| Crystal | Symmetry | Case | Functional | Remark | Result | experimental value |
|---|---|---|---|---|---|---|
| ZrSi5N8 | F-43m | - | DFT (r2SCAN) | - | harmonic mean of the directional hole effective masses 1.567 m_0; largest normal-mode wavenumber at the simulation cell's Brillouin-zone center 1081 cm-1; energy of mixing ΔE_mix (reference states: Si3N4 and Zr3N4, both in space group Fd-3m) 194.1 meV per atom | - |
| rutile GeO2 | P42/mnm | +1% uniaxial strain along [110] | DFT (LDA) | - | low-frequency dielectric constant 13.6 | unstrained GeO2 (P42/mnm): static permittivity = 14.5 (single crystal, in the basal plane, infrared reflectance) |
| In2SeBr6 | I4/m | - | hybrid DFT (HSE06) | - | largest normal-mode wavenumber at the simulation cell's Brillouin-zone center 209.7 cm-1 | - |
| NaKRbAs | P63mc | - | DFT (r2SCAN) | without LO-TO splitting | highest phonon wavenumber at q = 0 (without LO–TO splitting) 156 cm-1 | - |
| Ca2OTe | P4/nmm | - | DFT (LDA) | - | calculated lowest direct bandgap 1.803 eV | - |
| W4Al | I4/m | - | DFT (r2SCAN) | - | density ρ 16.18 g/cm³; mean nearest-neighbour (NN) spacing 2.686 Å; lattice constant a 7.015 Å; lattice constant c 3.180 Å; avg. NN distance at the Al site (8 neighbors) 2.778 Å | - |
| ScZrY2P2 | Immm | (001) biaxial strain, ε = +0.8% | DFT (r2SCAN) | - | density of states within about 0.2 eV of the Fermi energy 1.075 states/eV per atom; energy difference ΔE with respect to the unstrained lattice 1.442 meV per atom; mean in-plane normal stress in the tension-positive convention 1.317 GPa | - |
| Li2Cs2OIBr | I4mm | - | DFT-PBEsol | - | volume 28.0 Å³ per atom | - |